At the r²SCAN+rVV10 level, a BaMg2Bi2(0001) [P-3m1]/BeO(11-20) [P63mc] stack shows a separation work of 0.383 J/m2, a d_min (film–substrate) of 2.28 angstrom and an interfacial dipole of 0.798 eV.
According to DFT-r2SCAN, sodium cyanate (No. 160) has a magnetic moment of 0.00 μB per atom.
At the HSE06+SOC level, the ZnS–AlP heterointerface, (110) orientation, at the in-plane lattice constant of Al0.3125Ga0.6875P shows a valence band step from the second layer to the first layer of -0.641 eV, a calculated energy gap of the first layer of 3.23 eV and a calculated energy gap of the second layer of 2.21 eV.
According to r²SCAN+rVV10 with HSE06 band edges, a ZrS2(0001) [P-3m1]/Ca4Sb2O(001) [I4/mmm] junction has a valence band step from the substrate to the film of -1.74 eV and a conduction band step from the substrate to the film of -1.43 eV.
According to r²SCAN+rVV10, a GaSb(110) [F-43m]/CaF2(110) [Fm-3m] stack has a separation work of 0.319 J/m2, a d_min (film–substrate) of 1.89 angstrom and an interfacial dipole of 1.51 eV.
At the r²SCAN+rVV10 with HSE06 band edges level, a NaErS2(10-14) [R-3m]/SnO2(100) [P42/mnm] junction (remark: 4f levels left out) shows a valence band step from the substrate to the film of 2.53 eV and a conduction band step from the substrate to the film of 2.81 eV.
According to HSE06+SOC, the Ga0.4375In0.5625As–In0.75Al0.25As0.75Sb0.25 heterointerface, (001) orientation, at the in-plane lattice constant of InAs has a conduction band step from the first layer to the second layer of 0.298 eV, a valence band step from the second layer to the first layer of 0.0477 eV, a calculated energy gap of the first layer of 0.208 eV and a calculated energy gap of the second layer of 0.554 eV.
At the r²SCAN+rVV10 with HSE06 band edges level, Ia-3 AgSbF6(110) on Fd-3m Si(100), fit 2 shows a valence band step from the substrate to the film of -1.96 eV and a conduction band step from the substrate to the film of 0.263 eV.
At the r²SCAN+rVV10 with HSE06 band edges level, a SrCaSi(001) [Pnma]/Rb2Se3(110) [Cmc21] junction shows a valence band step from the substrate to the film of 0.798 eV and a conduction band step from the substrate to the film of 0.0949 eV.
At the r²SCAN+rVV10 level, a CaGa4O7(100) [C2/c]/TiO2(101) [P42/mnm] stack shows a separation work of 2.19 J/m2, a d_min (film–substrate) of 1.86 angstrom and an interfacial dipole of -0.251 eV.
At the DFT-r2SCAN level, C40 niobium disilicide (No. 180) shows a V/N of 14.6 Å³ per atom. Experimentally, NbSi2 (P6222) has a volume of 14.60 Å³/atom (diffraction).
According to DFT-r2SCAN, a PtGe/BP(110) stack has an interface energy E_int of 1.70 J/m2.
At the r²SCAN with HSE06 band edges level, Tm on GaAs(001) (remark: this method failed a lab check: a barrier's change between two contacts on one III–V crystal; this method failed a lab check: a barrier's change between two nitrides or other such compounds on Si or Ge; 4f levels left out) shows an electron Schottky barrier of 0.0598 eV and a hole Schottky barrier of 1.17 eV. In the lab, Tm on GaAs shows a Schottky barrier for electrons of 0.72 eV (film, 1e+16 carriers per cm³, MOCVD-grown GaAs, metal deposited in UHV, I-V).
At the r²SCAN+rVV10 with HSE06 band edges level, Nb2Se(100) [C2/m]/RbSmS2(10-14) [R-3m], lattice match 2 (remark: this method failed a lab check: a barrier's change between two metals on one substrate; 4f levels left out) shows an electron Schottky barrier of 0.402 eV and a hole Schottky barrier of 2.69 eV.
According to r²SCAN+rVV10 with HSE06 band edges, YPd3(100) [Pm-3m]/C(100) [Fd-3m], lattice match 3 (remark: this method failed a lab check: a barrier's change between two metals on one substrate) has an electron Schottky barrier of 4.36 eV and a hole Schottky barrier of 0.943 eV.
According to r²SCAN+rVV10 with HSE06 band edges, Pbcn Rh2O3(100) on P-1 HfZrO4(001) [baddeleyite (001)] has a valence band step from the substrate to the film of 1.93 eV and a conduction band step from the substrate to the film of -0.877 eV.
According to r²SCAN+rVV10, a TiH2(101) [I4/mmm]/TiSi2(010) [Fddd] stack, lattice match 2 has a separation work of 2.29 J/m2, a d_min (film–substrate) of 1.93 angstrom and a contact potential difference V_CPD of -0.350 eV.
At the r²SCAN+rVV10 level, a Ta2B(101) [I4/mcm]/Ru(0001) [P63/mmc] stack shows a separation work of 5.31 J/m2, a d_min (film–substrate) of 2.23 angstrom and a contact potential difference V_CPD of -1.26 eV.
At the r²SCAN+rVV10 with HSE06 band edges level, an ErNiSb(110) [F-43m]/CuGaS2(110) [I-42d] junction (remark: 4f levels left out) shows a valence band step from the substrate to the film of 0.918 eV and a conduction band step from the substrate to the film of -0.868 eV.
At the r²SCAN with HSE06 band edges level, Ca on GaP(110) (remark: this method failed a lab check: a barrier's change between two contacts on one III–V crystal; this method failed a lab check: a barrier's change between two nitrides or other such compounds on Si or Ge) shows an electron Schottky barrier of 1.01 eV and a hole Schottky barrier of 1.22 eV.
According to r²SCAN+rVV10 with HSE06 band edges, a RbDyO2(0001) [R-3m]/AgInS2(103) [I-42d] junction, lattice match 3 (remark: 4f levels left out) has a valence band step from the substrate to the film of 0.460 eV and a conduction band step from the substrate to the film of 4.04 eV.
At the r²SCAN+rVV10 level, a Hf3Te2(001) [I4/mmm]/AlNbO4(001) [C2/m] stack (remark: this method failed a lab check: work of separation) shows a separation work of 0.328 J/m2.
According to DFT-r2SCAN, ZnAlAsS (No. 31) (partner: Ag(001)) has an adhesion work on the Ag(001) surface (r2SCAN meta-GGA) of 0.43 J/m2, a wetting ratio with the silver (001) surface calculated using the r²SCAN meta-GGA of 0.21 and a r²SCAN-calculated excess energy per unit area of the interface with Ag(001) of 1.02 J/m2.
According to r²SCAN+rVV10, Fm-3m TiN(100) on Fd-3m MgRh2O4(100) (remark: this method failed a lab check: work of separation) has a separation work of 3.28 J/m2.
According to r²SCAN+rVV10 with HSE06 band edges, a SrMg2As2(0001) [P-3m1]/YOF(0001) [R-3m] junction has a valence band step from the substrate to the film of 4.56 eV and a conduction band step from the substrate to the film of -0.241 eV.
At the r²SCAN+rVV10 level, a ZnCl2(010) [Pna21]/InP(110) [F-43m] stack shows a separation work of 0.724 J/m2, a d_min (film–substrate) of 2.28 angstrom and an interfacial dipole of 1.06 eV.
At the r²SCAN+rVV10 level, a Hf(0001) [P63/mmc]/BN(0001) [P63/mmc] stack, lattice match 2 shows a d_min (film–substrate) of 2.33 angstrom and an interfacial dipole of 1.37 eV.
At the r²SCAN+rVV10 level, Pa-3 SrN2O6(100) on Pca21 HfO2(100) shows a separation work of 0.697 J/m2, a d_min (film–substrate) of 2.29 angstrom and an interfacial dipole of -0.280 eV.
At the r²SCAN+rVV10 with HSE06 band edges level, a Bi2Te2S(0001) [R-3m]/KPrS2(0001) [R-3m] junction (remark: 4f levels left out) shows a valence band step from the substrate to the film of -0.982 eV and a conduction band step from the substrate to the film of -3.82 eV.
At the r²SCAN+rVV10 level, a MgB9N(0001) [R-3m]/SiO2(10-10) [P3221] stack shows a d_min (film–substrate) of 1.42 angstrom.
According to r²SCAN+rVV10 with HSE06 band edges, W2C(010) [Pbcn]/CaMg2Sb2(0001) [P-3m1] (remark: this method failed a lab check: a barrier's change between two metals on one substrate) has an electron Schottky barrier of 0.521 eV and a hole Schottky barrier of 0.654 eV.
According to r²SCAN+rVV10 with HSE06 band edges, a Cu2MgSiS4(010) [Pmn21]/CdZnTe2(100) [P-4m2] [zincblende (110)] junction has a valence band step from the substrate to the film of -0.681 eV and a conduction band step from the substrate to the film of 0.897 eV.